First-principles data

hybrid DFT (HSE06) predicts that LiTaO2F2 (P4/nmm) has a calculated band gap of 3.51 eV.
hybrid DFT (HSE06) predicts that cubic gallium antimonide has a calculated band gap of 0.77 eV. In the lab, it shows a band gap of 0.73 eV (zincblende, 300 K).
hybrid DFT (HSE06) gives TaRhSn (F-43m) a calculated band gap of 1.63 eV.
an optimally tuned hybrid with spin-orbit coupling predicts that Rb3LaBr6 (R3) has a calculated band gap of 7.87 eV.
hybrid DFT (HSE06) predicts that K2Pb2Te3 (I213) has a calculated band gap of 1.38 eV.
hybrid DFT (HSE06) gives Sr2Mn2BiAs3 (Imm2) a calculated band gap of 0.30 eV.
r2SCAN+rVV10 predicts that Nb2VS4 (Pc) has a calculated band gap of 0.35 eV.
hybrid DFT (HSE06) predicts that monazite-type calcium sulphate (P21/c) has a calculated band gap of 8.21 eV.
DFT-PBE predicts that MnNiPd (Imm2) has a calculated band gap of 0.00 eV.
hybrid DFT (HSE06) predicts that KTlAu2I4 (I422) has a calculated band gap of 3.46 eV.
DFT-PBE gives Pd4Bi (I4/m) a calculated band gap of 0.00 eV.
hybrid DFT (HSE06) gives Li4CdN2 (Immm) a calculated band gap of 1.55 eV.
hybrid DFT (HSE06) predicts that BaPbO2 (Fdd2) has a calculated band gap of 2.94 eV.
GW (G0W0 from r2SCAN) gives spinel ZnSc2S4 (start: r²SCAN) a calculated band gap of 2.07 eV. Experimentally, it has a band gap of 2.07 eV (powder, diffuse reflectance).
an optimally tuned hybrid with spin-orbit coupling gives Li5CuS3 (I-4m2) a calculated band gap of 4.08 eV.
DFT-PBE gives Ti3BeBO (Cmcm) a calculated band gap of 0.00 eV.